Calculated properties

Task: estimate the DFT-PBE result for orthorhombic Zn₆B₂C₃O₃ [Pmm2].
Answer: electronic density of states near the Fermi level (within about 0.4 eV) 0.184 states/eV per atom

Task: estimate the GW (G₀W₀@PBEsol) result for trigonal CdSiCS [P3m1] (uniaxially strained by -1.5% along [0001], zero transverse strain).
Answer: calculated direct band gap 2.086 eV

Task: estimate the DFT (LDA) result for tetragonal In₄PAsSb₂ [I4̄] ((001) biaxial strain, ε = +0.75%).
Answer: ε⊥ (normal to the (001) plane) -0.854 %

Task: estimate the TASK result for rhombohedral Li₂BiSbO₆ [R3].
Answer: calculated direct band gap 2.950 eV

Q: What does rSCAN give for rhombohedral SnBiSbSe₄ [R3m]?
A: The mh* (harmonic average over directions) is 0.174 m_e.

Q: What does DFT-PBE give for tetragonal Cs₂ScTa₂O₈ [P4/mmm]?
A: The volume is 18 Å³/atom.

Task: estimate the WC result for cubic BaFeO₃ [Pm3̄m].
Answer: electronic density of states near the Fermi level (within about 0.2 eV) 0.225 states/eV per atom, spin polarisation near the Fermi level -25.54 % and maximum spin magnetic moment on a single atom 2.798 μB

Task: estimate the DFT-PBEsol result for tetragonal Ca₂ZnMoO₆ [I4/m].
Answer: lowest optical-branch frequency at the BZ center (negative for an imaginary mode) -138.5 cm^-1, relative permittivity εr (electronic contribution, averaged over directions) 5.577, directionally averaged long-wavelength refractive index 2.362 and birefringence Δn (ne − no) -0.013

Q: What does DFT-r2SCAN give for Ag2Cu3 [R-3m] (+1.12% shear strain between [1-100] and [0001])?
A: The average nearest-neighbour interatomic distance is 2.576 Å, the shortest Ag–neighbor distance in the first coordination shell is 2.709 Å and the largest Ag–ligand distance in the first coordination shell is 2.980 Å.

Q: What does DFT-PBE give for cubic Tl₂SnCl₆ [Fm3̄m]?
A: The lowest optical-branch frequency at the BZ center (negative for an imaginary mode) is -35.53 cm^-1, the relative permittivity εr (electronic contribution, averaged over directions) is 3.523, the directionally averaged long-wavelength refractive index is 1.877 and the birefringence Δn (ne − no) is 0.000.
Experimentally, Tl2SnCl6 (Fm-3m) has a refractive index of 1.886 (powder, at 589 nm, grain immersion in white light).

Q: What does PBE+D3 give for Ca2SSe [P-6m2]?
A: The volume is 30 Å³/atom.

Task: estimate the Tersoff (force field) result for monoclinic Ge₃Si₅ [Cm] (uniaxially strained by +1.5% along [100], zero transverse strain).
Answer: total energy per atom referenced to zero strain 2.552 meV/atom and uniaxial stress σ (positive in tension) 2.581 GPa